Calculated properties

CoF<sub>3</sub> (cobalt(III) fluoride) [No. 167] by SevenNet-0 (machine-learned potential) (remark: doubtful) → mean atomic volume 14.2 Å³ per atom; vs experiment: volume 12.09 Å³/atom (diffraction)